Formula & Space group & Functional & Remark & Result & measured \\
\hline
orthorhombic SmBiW₂O₉ & No. 62 & PBE+U & - & lattice parameter a 33.071 Å; lattice parameter b 5.756 Å; lattice constant c 3.988 Å & a = 32.38, b = 5.664, c = 3.996 Å (293 K, diffraction, on the paper's own axes) \\
B31 nickel monosilicide & - & RPBE & - & lattice parameter a 5.217 Å; lattice parameter b 3.374 Å; lattice constant c 5.672 Å & a = 5.178, b = 3.331 Å (orthorhombic Pnma, Pnma setting, powder XRD, on the paper's own axes) \\
orthorhombic heptachromium tricarbide & - & optB88-vdW & - & lattice parameter a 4.512 Å; lattice parameter b 6.881 Å; lattice constant c 12.080 Å & a = 4.526, b = 7.01, c = 12.142 Å (diffraction, on the paper's own axes) \\
alpha-Sn & Fd-3m & GGA-PBE & - & lattice parameter a 6.654 Å & a = 6.46 Å (gray tin, diamond, 298 K) \\
orthorhombic lanthanum scandate & - & HSEsol & - & lattice parameter a 5.745 Å; lattice parameter b 8.014 Å; lattice constant c 5.622 Å & a = 5.791, b = 8.095, c = 5.68 Å (diffraction, on the paper's own axes) \\
half-Heusler LuPtBi & - & B3LYP & - & lattice parameter a 6.724 Å & a = 6.58 Å (half-Heusler (MgAgAs type), single crystal, X-ray diffraction) \\
orthorhombic Rb₂CuVS₄ & No. 70 & r2SCAN+rVV10 & - & lattice parameter a 5.405 Å; lattice parameter b 13.221 Å; lattice constant c 23.186 Å & a = 5.448, b = 13.31, c = 23.431 Å (X-ray diffraction, on the paper's own axes) \\
orthorhombic Ag₈SnSe₆ & No. 31 & r2SCAN+D4 & it relaxed far from the starting structure & lattice parameter a 8.001 Å; lattice parameter b 7.787 Å; lattice constant c 10.946 Å & a = 7.917, b = 7.822, c = 11.045 Å (diffraction, on the paper's own axes) \\
cubic LaIn₃ & No. 221 & LAK & - & lattice parameter a 4.887 Å & a = 4.739 Å \\
zinc-blende gallium arsenide & No. 216 & GGA-PBEsol & - & lattice parameter a 5.661 Å & a = 5.653 Å (zincblende, 300 K) \\
eulytite (bismuth orthosilicate) & - & HSEsol & - & lattice parameter a 10.234 Å & a = 10.3 Å (eulytite, neutron diffraction) \\
L12 ScPt₃ & - & revTPSS & - & lattice parameter a 3.955 Å & a = 3.958 Å (ordered Cu3Au type) \\